DFT results

crystal & symmetry & case & method & remark & result & measured \\
\hline
BeGaAlSe$_4$ & I$\bar{4}$ & - & r2SCAN+D3(BJ) & - & mean atomic volume 22.1 Å^3/atom & - \\
SrAsH & P2$_1$/m & - & r2SCAN+D3(BJ)-ATM+SOC & - & computed energy band gap 0.76 eV & - \\
Mg$_2$GeO$_4$ & Imma & - & PBEsol & - & mean atomic volume 10.4 Å^3/atom & Mg2GeO4 (Fd-3m): volume 10.01 Å³/atom (diffraction) \\
CuVN$_2$ & R$\bar{3}$m & - & BLYP & - & formation energy from the elements -0.28 eV/atom & - \\
MgZnSe2 & R-3m & +1% biaxial strain in the (0001) plane & PBEsol & - & mean atomic volume 19.6 Å^3/atom & - \\
A15 Nb3Sn & Pm-3n & +1% uniaxial strain along [111] & MACE-MPA-0 (machine-learned potential) & - & strain energy 1.015 meV atom⁻¹; uniaxial stress (+ tensile, − compressive) 1.736 GPa & - \\
ScPtSn & P6$_3$mc & - & r2SCAN & - & mean atomic volume 20.2 Å^3/atom & ScPtSn (P-62c): volume 19.13 Å³/atom (diffraction) \\
Fe$_5$CoTe$_6$ & R$\bar{3}$ & - & PBEsol & doubtful & mean atomic volume 17.2 Å^3/atom & - \\
Mg2LaNbO6 & R3 & - & PBEsol & - & bulk elastic modulus 123 GPa & - \\
BaSrPdAg & F$\bar{4}$3m & - & HSE06 & without LO-TO splitting & highest Γ-point phonon frequency 108 cm⁻¹ & - \\
Mg$_3$InAlS$_6$ & R3m & - & GW (G0W0@HSE06) & - & computed energy band gap 2.04 eV & - \\
VW & P$\bar{3}$m1 & periodic 3/3 multilayer & MN15-L & - & density of states within about 0.4 eV of the Fermi energy 0.892 states/eV per atom & - \\